compound & symmetry & system & theory & remark & result & experiment \\
\hline
Mg-Sn-Al compound Mg$_6$SnAl & P4/mmm, tetragonal & (100)-plane biaxial strain: +1% & vdW-DF2 & - & average DOS within approximately ±0.2 eV of the Fermi level 0.441 states/eV per atom; energy difference ΔE with respect to the unstrained lattice 1.006 meV atom⁻¹; average in-plane stress (σ$_{xx}$ + σ$_{yy}$)/2 (tensile > 0) 0.668 GPa & - \\
triiron aluminide & Fm$\bar{3}$m, cubic & -3.6% strain along [111], no Poisson relaxation & PBEsol & - & average DOS within approximately ±0.2 eV of the Fermi level 0.943 states/eV per atom; mean magnitude of the group velocity on the Fermi surface 2.165 10⁵ m/s; spin polarisation in the vicinity of the Fermi level -17.10 %; largest atomic spin magnetic moment 2.220 μB; magnetocrystalline anisotropy energy (positive for an easy axis) -0.029 meV atom⁻¹; uniaxial magnetocrystalline anisotropy constant K$_u$ (positive for easy axis) -0.424 MJ/m³ & unstrained Fe3Al (Fm-3m): ordered moment 1.5 μB (for Fe), magnetic anisotropy constant -0.008 MJ/m³ (298 K, annealed, fully ordered, 13.9 wt% Al) \\
barium lanthanum oxide BaLa$_2$O$_2$ & I4/mmm, tetragonal & - & AM05 & doubtful: it relaxed to a cell whose proportions differ from the given one's by over 8% & average DOS within approximately ±0.2 eV of the Fermi level 1.176 states/eV per atom & - \\
niobium vanadium silicide NbV$_2$Si$_6$ & C222, orthorhombic & with the lattice vectors of NbV$_2$Ge$_6$ & PBEsol & - & average DOS within approximately ±0.2 eV of the Fermi level 0.551 states/eV per atom & - \\
Co-Ni-Cu compound Co$_4$NiCu$_3$ & R$\bar{3}$m, rhombohedral & under 5 GPa pressure & PBEsol & - & average DOS within approximately ±0.2 eV of the Fermi level 1.032 states/eV per atom; spin polarisation in the vicinity of the Fermi level -70.34 %; largest atomic spin magnetic moment 1.622 μB & - \\
NiAs-type niobium monosulfide & - & -1.5% uniaxial strain parallel to [1$\bar{1}$00] & WC & - & average DOS within approximately ±0.2 eV of the Fermi level 0.665 states/eV per atom; mean magnitude of the group velocity on the Fermi surface 5.168 10⁵ m/s & - \\
Cr-Mo compound Cr$_4$Mo$_3$ & C2/m, monoclinic & (001)-plane biaxial strain: +2.25% & BEEF-vdW & - & average DOS within approximately ±0.2 eV of the Fermi level 0.806 states/eV per atom & - \\
V-Rh compound VRh & P4/mmm, tetragonal & shear strain of +1.12% between the [110] and [001] directions & r²SCAN+SOC & - & average DOS within approximately ±0.2 eV of the Fermi level 1.041 states/eV per atom; mean magnitude of the group velocity on the Fermi surface 4.513 10⁵ m/s; energy difference ΔE with respect to the unstrained lattice 0.688 meV atom⁻¹; shear stress σ$_s$ 1.432 GPa & - \\
Ti-Ni-Au compound TiNi$_2$Au & P4/mmm, tetragonal & - & HSE06 & - & average DOS within approximately ±0.2 eV of the Fermi level 0.672 states/eV per atom & - \\
L12 Fe$_3$Ge & - & +2% uniaxial strain parallel to [001] & HSE06 & - & average DOS within approximately ±0.2 eV of the Fermi level 0.233 states/eV per atom; spin polarisation in the vicinity of the Fermi level -2.53 %; largest atomic spin magnetic moment 2.847 μB & unstrained Fe3Ge (Pm-3m): ordered moment 2.2 μB (for Fe, by magnetisation measurements) \\
hafnium manganese gallium carbide HfMnGaC & P$\bar{6}$m2, hexagonal & - & TM & - & average DOS within approximately ±0.2 eV of the Fermi level 0.468 states/eV per atom; spin polarisation in the vicinity of the Fermi level -25.03 %; largest atomic spin magnetic moment 1.541 μB & - \\
TaCo4Au & F-43m & spins ferromagnetic & PBEsol & - & average DOS within approximately ±0.2 eV of the Fermi level 1.480 states/eV per atom; spin polarisation in the vicinity of the Fermi level -59.68 %; largest atomic spin magnetic moment 0.770 μB & - \\
La-Zn-Ag-In compound La$_4$ZnAg$_2$In & R$\bar{3}$m, rhombohedral & - & BEEF-vdW & - & average DOS within approximately ±0.2 eV of the Fermi level 1.200 states/eV per atom & - \\
TiCrN & P4/nmm & - & r2SCAN & - & average DOS within approximately ±0.2 eV of the Fermi level 0.574 states/eV per atom; modulus of rigidity (Hill average) 167.7 GPa; Young's modulus (Voigt–Reuss–Hill average) 418.4 GPa; C$_{11}$ 515.8 GPa; C$_{12}$ 151.7 GPa; C$_{13}$ 164.4 GPa & - \\
cadmium iron germanide Cd$_2$Fe$_3$Ge & R$\bar{3}$m, rhombohedral & - & WC & - & average DOS within approximately ±0.2 eV of the Fermi level 0.780 states/eV per atom; spin polarisation in the vicinity of the Fermi level -61.61 %; largest atomic spin magnetic moment 2.122 μB & - \\
Hg8Ge & I4/mmm & - & r²SCAN+rVV10+SOC & - & average DOS within approximately ±0.2 eV of the Fermi level 0.387 states/eV per atom & - \\
Fe3B2 & P4/mbm & at 1.5 GPa & LDA & - & average DOS within approximately ±0.2 eV of the Fermi level 0.867 states/eV per atom; spin polarisation in the vicinity of the Fermi level -27.25 %; largest atomic spin magnetic moment 1.720 μB & - \\
Cr-Rh compound CrRh$_4$ & I4/m, tetragonal & (001)-plane biaxial strain: -3% & r2SCAN & - & average DOS within approximately ±0.2 eV of the Fermi level 0.910 states/eV per atom; spin polarisation in the vicinity of the Fermi level 29.65 %; largest atomic spin magnetic moment 2.777 μB; energy difference ΔE with respect to the unstrained lattice 32.49 meV atom⁻¹; average in-plane stress (σ$_{xx}$ + σ$_{yy}$)/2 (tensile > 0) -13.05 GPa & - \\
calcium copper germanide Ca$_2$CuGe$_2$ & C2/m, monoclinic & - & LDA & - & average DOS within approximately ±0.2 eV of the Fermi level 0.321 states/eV per atom & - \\
CaYPd$_4$Si$_2$P$_2$ & P4mm, tetragonal & +2% uniaxial strain parallel to [110] & r2SCAN & - & average DOS within approximately ±0.2 eV of the Fermi level 0.387 states/eV per atom; energy difference ΔE with respect to the unstrained lattice 1.952 meV atom⁻¹; axial stress under uniaxial loading (tensile positive) 1.863 GPa & - \\
Cu2PbS2Te & Imm2 & - & r2SCAN & doubtful: it relaxed to a cell whose proportions differ from the given one's by over 8% & average DOS within approximately ±0.2 eV of the Fermi level 0.772 states/eV per atom & - \\
La-Sc-Pt compound La$_3$ScPt$_4$ & P4/mmm, tetragonal & - & LDA (VWN) & doubtful & average DOS within approximately ±0.2 eV of the Fermi level 0.750 states/eV per atom & - \\
HfZrLiCuSn4 & Pmm2 & - & LDA & - & average DOS within approximately ±0.2 eV of the Fermi level 0.481 states/eV per atom & - \\
Ta-Pd compound TaPd$_2$ & Immm, orthorhombic & - & PBEsol+SOC & - & average DOS within approximately ±0.2 eV of the Fermi level 0.593 states/eV per atom & - \\
CuClI & P$\bar{1}$, triclinic & +1.5% uniaxial strain parallel to [100] & rev-vdW-DF2 & - & average DOS within approximately ±0.2 eV of the Fermi level 0.574 states/eV per atom & - \\
Ta-V compound TaV$_7$ & I4/mmm, tetragonal & - & PBEsol & - & average DOS within approximately ±0.2 eV of the Fermi level 1.704 states/eV per atom & - \\
Ni-In-Pb compound Ni$_5$In$_2$Pb & I4/mmm, tetragonal & - & AM05 & - & average DOS within approximately ±0.2 eV of the Fermi level 0.656 states/eV per atom & - \\
beta-WB & Cmcm & +1.6% uniaxial strain along [010], other dimensions held & LAK & - & average DOS within approximately ±0.2 eV of the Fermi level 0.375 states/eV per atom; mean magnitude of the group velocity on the Fermi surface 6.914 10⁵ m/s & - \\
Fe-Co-Pd-Ni compound Fe$_4$CoPd$_2$Ni & I4/mmm, tetragonal & (001)-plane biaxial strain: +2.4% & HSE06 & - & average DOS within approximately ±0.2 eV of the Fermi level 0.358 states/eV per atom; spin polarisation in the vicinity of the Fermi level -53.13 %; largest atomic spin magnetic moment 3.320 μB & - \\
La$_5$As$_4$Sb & R$\bar{3}$m, rhombohedral & - & HSE06 & - & average DOS within approximately ±0.2 eV of the Fermi level 0.063 states/eV per atom & - \\
Mn-Fe-Co compound Mn$_2$FeCo & Amm2, orthorhombic & (001)-plane biaxial strain: +0.5% & BEEF-vdW & - & average DOS within approximately ±0.2 eV of the Fermi level 1.346 states/eV per atom & - \\
Ti3Mo5 & Imm2 & - & HSE06 & - & average DOS within approximately ±0.2 eV of the Fermi level 0.822 states/eV per atom & - \\